DFT results

r²SCAN+rVV10 predicts that the (10-14) face of lead(IV) sulfide in R-3m has a surface energy σ of 0.47 J m⁻².
r²SCAN predicts that NaVO2F2 in P2/c has a total magnetic moment per atom of 0.00 μB/atom.
r²SCAN gives the (001) face of MnPd7Ge2 in I4/mmm a WF of 4.51 eV.
Measurements on Ni2SiO4 (Fd-3m) find a shear modulus of 106 GPa (spinel, single crystal, 298 K). r²SCAN+U predicts that nickel orthosilicate in Fd-3m has a shear modulus of elasticity of 110 GPa and an elastic modulus (E) of 283 GPa.
r²SCAN predicts that Ca2Ga2O5 in Ima2 has an average volume per atom of 12.1 Å³ per atom.
r²SCAN+rVV10 gives In2TeSe in P-6m2 a formation energy from the elements of -0.53 eV atom⁻¹.
HSE06 predicts that Mg2CdTe3 in Cc has a calculated direct gap Eg^dir of 2.71 eV.
r²SCAN predicts that TmPd2Si in Pnma has a formation energy from the elements of -1.03 eV atom⁻¹.
r²SCAN gives Ti2Zn2Al in I4/mmm a total magnetic moment per atom of 0.00 μB/atom.
As measured, NdCrO3 (Pnma) has a volume of 11.33 Å³/atom (diffraction). r²SCAN+U gives perovskite neodymium chromite an average volume per atom of 11.6 Å³ per atom.
r²SCAN gives Hf5In in P4/mmm a shear modulus of elasticity of 58 GPa and an elastic modulus (E) of 148 GPa.
r²SCAN gives Sc5Sb4Se in Immm an average interband ε2 from 800 to 2500 nm of 9.9, a volume-normalized absorption cross-section of a small spherical particle in water, averaged over λ = 700–1350 nm of 5.8 μm² per μm³ and a volume-normalized absorption cross-section of a small spherical particle in water, averaged over λ = 400–700 nm of 13.0 μm² per μm³.